1. AgBiP2S6 [P-1]: DFT (LDA) calculated least direct gap 1.14 eV [measured: band gap 1.7 eV (powder, 295 K, diffuse reflectance)]
2. trippkeite CuAs2O4: MS2, Reuss's bound, as under hydrostatic pressure bulk modulus 22 GPa
3. ZrSiS [No. 129]: DFT-HSE06 Debye temperature 580 K
4. intermetallic CeCoIn5 [No. 123]: RPBE lattice constant a 4.698 Å, lattice constant c 7.648 Å [measured: a = 4.62, c = 7.56 Å (powder X-ray diffraction)]